DFT results

[PBEsol] ZrGeSi(001) surface in C2/c, no. 15, t_film = 11.3 Å: mean nearest-neighbor separation = 2.616 Å, extent of the slab's atomic coordinates along the surface normal = 9.224 Å, smallest interatomic separation = 2.462 Å
[LDA] IrWO4(100) surface in P-421m, no. 113, t_film = 9.2 Å (remark: doubtful: it includes the strain energy of another functional's geometry): surface energy γ = 1.65 J m-2
[PBE] cubic BaF2 in Fm-3m, (111) surface, 14.4 Å film: calculated band gap = 6.10 eV; vs observed: bulk BaF2 (fluorite, Fm-3m): band gap = 10.59 eV (low temperature)
[PBEsol] Ti2TaHfGe4Si4 in C222, no. 21: calculated band gap = 0.00 eV
[Stillinger-Weber (force field)] ZnCdSeS in I212121, no. 24: mean atomic volume = 23.7 Å^3/atom
[PET-OMat-S (machine-learned potential)] ZrHf4N5 in Immm, no. 71: Voigt–Reuss–Hill shear modulus = 134.3 GPa, Young's modulus (Voigt–Reuss–Hill average) = 341.8 GPa, ν (Hill average) = 0.273, aggregate compressional wave velocity V_P = 5.893 km/s, polycrystalline shear wave velocity = 3.294 km/s, Debye temperature Θ_D from the average sound velocity = 480.3 K
[LDA] CdHgS2 in Cm, no. 8, neutral V_{S} (site 1 of 6), supercell of 36 atoms: calculated maximum bandgap in the neighbourhood of the Fermi energy = 0.845 eV, calculated energy gap between occupied and unoccupied states = 0.845 eV
[HSE06] β-Si3N4 in P63/m: calculated minimum vertical band gap = 6.036 eV; vs observed: Si3N4 (Fd-3m): band gap = 5.05 eV